Computed values

Crystal	Symmetry	Case	Functional	Result	experiment
hexagonal copper monoselenide	-	biaxially strained by +1.6% in the (0001) plane	DFT-PBEsol	volume per atom 19.9 Å³/atom	unstrained CuSe (P63/mmc): volume 19.31 Å³/atom (diffraction)
AgBSi	P63/mmc	-	DFT-PBEsol	a-axis length 3.431 Å; c lattice constant 8.092 Å; mass density 5.909 g/cm³; average nearest-neighbor distance 2.264 Å	-
monoclinic Ba4GaTaO8	C2/m, No. 12	+1.2% [100] uniaxial strain	DFT-PBE	maximum first-shell bond length around barium 3.017 Å; mean transverse strain ε_trans -0.358 %	-
rhombohedral ordered Ge0.3Si0.7	R3m, No. 160	biaxially strained by -1.5% in the (0001) plane	Tersoff (force field)	strain energy 6.159 meV atom⁻¹; direction-averaged in-plane stress σip (positive for tension) -3.225 GPa	-